Computed values

monoclinic PtMnS4 (space group P2/m) | r²SCAN | magnetization M: 0.50 μ_B/atom
Ni (space group Fm-3m) | r²SCAN | magnetization M: 0.76 μ_B/atom; vs measured: saturation moment per atom = 0.61 μB (fcc, 298 K)
Fe5PtPd3Ni (space group P4mm), (110) surface, 5.6 Å film | HSE03 | magnetization M: 1.90 μ_B/atom
monoclinic NbVO4 (001) surface (space group C2/m), film thickness 6.2 Å | HISS | magnetization M: 0.33 μ_B/atom
orthorhombic Ni5Ir (010) surface (space group Amm2), film thickness 5.1 Å | r²SCAN | magnetization M: 0.87 μ_B/atom
tetragonal ordered FeNi5As0.5P0.5 (space group I4/mmm) | r2SCAN+SOC | magnetization M: 0.72 μ_B/atom
FeAuZn (space group P4/nmm), (101) surface, 11.3 Å film | r2SCAN+rVV10 | magnetization M: 0.93 μ_B/atom
monoclinic NiCuO2 (100) surface (space group C2/m), film thickness 7.2 Å | TASK | magnetization M: 0.66 μ_B/atom
tetragonal Cr2GdSi2 (space group I4/mmm) | r²SCAN | magnetization M: 2.70 μ_B/atom
monoclinic Pd3Au4Mn2 (space group C2/m) | TASK (remark: not the ground state) | magnetization M: 1.04 μ_B/atom
L12 AlNi3 | PBEsol+SOC | magnetization M: 0.17 μ_B/atom; vs measured: net moment = 0.0563 μB/atom (at a low temperature)
rhombohedral InGd (space group R-3m) | LDA | magnetization M: 3.55 μ_B/atom
tetragonal Co8Ir (space group I4/mmm) | BEEF-vdW | magnetization M: 1.52 μ_B/atom
MnCo2Ni12 (space group C2/m) | r²SCAN | magnetization M: 1.03 μ_B/atom
W2MoCrN4 (space group P-62m) | vdW-DF2 | magnetization M: 0.01 μ_B/atom
monoclinic PuCs2O2Br4 (space group C2/m) | TASK | magnetization M: 0.22 μ_B/atom